We ran r2SCAN on Sc2PN (P4/mmm) and found that its ρ is 3.674 g/cc, its mean nearest-neighbour distance is 2.471 Å, its mean N–neighbor distance (6 nearest neighbors) is 2.479 Å and its mean P–neighbor distance (6 nearest neighbors) is 2.479 Å.
We ran r2SCAN on K2PbZnF6 (Fm-3m) and found that its ρ is 4.531 g/cc, its mean nearest-neighbour distance is 2.273 Å, its lattice constant a is 8.799 Å and its average nearest-neighbor distance at the 12-coordinate K site is 3.116 Å.
We ran r2SCAN on Hg2STe (I-42d) and found that its ρ is 7.650 g/cc, its mean nearest-neighbour distance is 2.649 Å, its lattice constant a is 6.250 Å, its c is 12.47 Å and its average nearest-neighbor distance at the 4-coordinate Hg site is 2.709 Å.
When cubic Be<sub>4</sub>SO<sub>3</sub> (#215) is calculated with r2SCAN, the ρ is 2.807 g/cc, the mean nearest-neighbour distance is 1.752 Å, the lattice constant a is 4.095 Å, the mean S–neighbor distance (4 nearest neighbors) is 1.944 Å and the mean O–neighbor distance (4 nearest neighbors) is 1.724 Å.
When Li3HfZr2Se6 (P-31m) is calculated with r2SCAN, the ρ is 5.887 g/cc, the mean nearest-neighbour distance is 2.713 Å, the lattice constant a is 6.474 Å, the c is 6.649 Å, the mean Zr–neighbor distance (6 nearest neighbors) is 2.731 Å and the mean Hf–neighbor distance (6 nearest neighbors) is 2.702 Å.
We ran r²SCAN+D3(BJ) on orthorhombic Sn<sub>4</sub>N<sub>4</sub>At<sub>3</sub>Br (#42) and found that its ρ is 7.034 g/cc, its mean nearest-neighbour distance is 2.401 Å, its lattice constant a is 7.460 Å, its cell parameter along the b axis is 8.220 Å, its c is 19.11 Å and its average nearest-neighbor distance at the 4-coordinate Sn site is 2.181 Å.
When Pt8Co2ZnHg (I4/mmm) is calculated with r2SCAN, the ρ is 18.16 g/cc, the mean nearest-neighbour distance is 2.696 Å, the lattice constant a is 3.912 Å, the c is 23.24 Å and the average nearest-neighbor distance at the 12-coordinate Co site is 2.673 Å.
As measured, TaNO (P21/c) has a = 4.967, b = 5.035, c = 5.183 Å (baddeleyite (monoclinic), 300 K, powder XRD, on the paper's own axes). We ran r2SCAN on beta-TaNO and found that its ρ is 10.95 g/cc, its lattice constant a is 4.972 Å, its cell parameter along the b axis is 5.035 Å, its c is 5.186 Å, its angle β between the conventional lattice vectors a and c is 99.64 ° and its average nearest-neighbor distance at the 7-coordinate Ta site is 2.092 Å.